Calculated properties

CaY$_{3}$Al$_{8}$ (#160) by PBEsol => ΔE$_{f}$ -0.49 eV per atom
MgMn$_{2}$C (#160) by WC => mean atomic volume 12.1 Å³/atom
Ruddlesden-Popper Ba2ZrO4 (I4/mmm) by PBEsol => bulk modulus 118 GPa
UAu$_{2}$Sn (#166) by PBEsol => computed energy gap 0.00 eV
CuC2N3 (Cmcm), +1% uniaxial strain along [001] by r2SCAN+D3(BJ) => CBM effective mass 0.36 m₀
Rb$_{2}$SBr$_{4}$ (#139) by LDA (remark: doubtful) => harmonic mean of the directional hole effective masses 6.718 m₀
Ta$_{5}$VRhSb (#25) by r2SCAN => magnetization M 0.20 μB per atom
ReO3-type WO$_{3}$ by HSE06 => lattice parameter a 3.790 Å, density 7.072 g/cm³, mean distance to the closest neighbouring atom 1.895 Å, shortest W–neighbor distance in the first coordination shell 1.895 Å, longest W–X distance (X = first-shell neighbor) 1.895 Å [measured: a = 3.772 Å (powder); WO3 (P21/c): density 7.27 g/cm³]
InB$_{3}$P$_{3}$As (#8), -0.5% (001) biaxial strain by r2SCAN => lattice parameter a 12.93 Å, lattice constant b 3.424 Å, unit cell dimension c 6.152 Å, density 4.267 g/cm³, mean distance to the closest neighbouring atom 2.064 Å, shortest In–neighbor distance in the first coordination shell 2.372 Å
BaGa2In2O7 (R32) by r2SCAN (remark: doubtful) => harmonic mean of the directional hole effective masses 6.635 m₀
AtIBr$_{2}$ (#36), pressure: 2 GPa by MGGAC => computed min. direct gap 1.091 eV
V2AlC (R3m) by PET-OMat-S (machine-learned potential) => ΔE$_{f}$ -0.54 eV per atom [measured: V2AlC (P63/mmc): formation enthalpy -188 kJ/mol (give or take 0.037, at 298 K, from a reaction's equilibrium temperature)]
CO$_{2}$ (#166) by HSE06+D3 => CBM effective mass 0.76 m₀
Zr$_{8}$Au$_{2}$GaPd (#89) by r2SCAN => average DOS within approximately ±0.4 eV of the Fermi level 1.155 states/eV per atom
Ca$_{2}$GeO$_{4}$ (#139), pressure: 16 GPa by PBEsol => computed energy gap 4.04 eV
ZnInGaSe$_{3}$Te (#1), ordered, space group P1, 67% unlike pairs by r2SCAN => harmonic mean of the directional hole effective masses 0.362 m₀, energy per atom referenced to the P1-ordered phase with 100% unlike pairs 6.356 meV atom⁻¹
Mn$_{5}$In$_{2}$Al (#139) by r2SCAN-L => magnetization M 1.32 μB per atom
TaNb$_{2}$Mo$_{2}$W$_{6}$ (#8), -3% (100) biaxial strain by SevenNet-0 (machine-learned potential) => mean atomic volume 16.4 Å³/atom
LuAgSi (#189) by WC => average DOS within approximately ±0.2 eV of the Fermi level 0.152 states/eV per atom
Mg$_{2}$Hg$_{2}$S$_{3}$Te (#160) by HSE06 => computed min. direct gap 0.683 eV
B2 MoW (Pm-3m) by LDA => average DOS within approximately ±0.2 eV of the Fermi level 0.520 states/eV per atom, average v$_{F}$ 6.570 10⁵ m/s
Pb$_{4}$STe$_{3}$ (#166) by PBEsol (remark: doubtful) => CBM effective mass 0.27 m₀
TaMo$_{3}$Se$_{7}$Te (#156) by SG4 => computed energy gap 0.00 eV
MgCoSn (#129), at the lattice parameters of MgCoGe by WC => average DOS within approximately ±0.2 eV of the Fermi level 0.460 states/eV per atom